Computed values

* rhombohedral Zr7C3N4 (space group R-3m), uniaxial strain ε = -0.5% along [11-20]: DFT-PBEsol mean density of states in a window of roughly ±0.4 eV centred on E_F 0.267 states/eV per atom, energy difference ΔE with respect to the unstrained lattice 0.433 meV/atom, axial stress under uniaxial loading (tensile positive) -2.104 GPa
* La3FeO6 (space group Cmc21): DFT (r2SCAN) cell parameter a 9.390 Å, unit cell dimension b 11.82 Å, unit-cell edge length c 5.699 Å, mass density 5.973 g cm⁻³, average nearest-neighbor distance ⟨d_NN⟩ 2.124 Å
* tetragonal Sc3TaCo4 (space group P4/mmm): TPSS computed E_g 0.0 eV
* tetragonal MgZnGa (space group I4mm): DFT (LDA) (remark: doubtful: it includes the strain energy of another functional's geometry) E_form 0.0 eV per atom
* cubic LuCu5: DFT (r2SCAN) mass density 9.940 g cm⁻³, average nearest-neighbor distance ⟨d_NN⟩ 2.569 Å, cell parameter a 6.905 Å, mean Lu-site bond distance (CN = 16) 2.896 Å; vs experiment: a = 6.97 Å (powder)
* trigonal HfZr3Ti3Tl (space group P3m1): DFT (r2SCAN) mass density 7.997 g cm⁻³, average nearest-neighbor distance ⟨d_NN⟩ 2.995 Å, cell parameter a 6.202 Å, unit-cell edge length c 9.975 Å, mean Tl-site bond distance (CN = 12) 3.094 Å
* monoclinic Na2FeGeS4 (space group C2), collinear up-up-down state: hybrid DFT (HSE06) computed E_g 2.6 eV
* HgPbS (space group P3m1): rev-vdW-DF2 energy at which optical absorption first reaches 10 per micrometre 1.287 eV, optical reflectance for 589 nm light 47.26 %, real part of the complex refractive index at 589 nm 4.557, extinction coefficient k at 589 nm 1.919, real part of the complex refractive index at 193 nm 0.656, extinction coefficient k at 193 nm 1.442
* UCuP2 (space group I4/mmm), +4.5% biaxial strain in the (001) plane: DFT-PBEsol magnetic moment per atom 0.4 μB/atom; vs experiment: UCuP2 (I4/mmm): net moment = 0.245 μB/atom (by magnetic measurements, on a single crystal)
* monoclinic Pd3Co2In2 (space group C2/m): PET-OMat-S (machine-learned potential) wavenumber of the lowest-lying optical phonon at the Brillouin zone centre (negative if imaginary) 79.46 cm^-1
* orthorhombic RhCu5 (space group Amm2): PET-OMat-S (machine-learned potential) atomic volume 12 Å3/atom
* monoclinic SeOCl2 (space group P2_1/m), P = 1.5 GPa: BLYP+D3 computed direct band gap 2.043 eV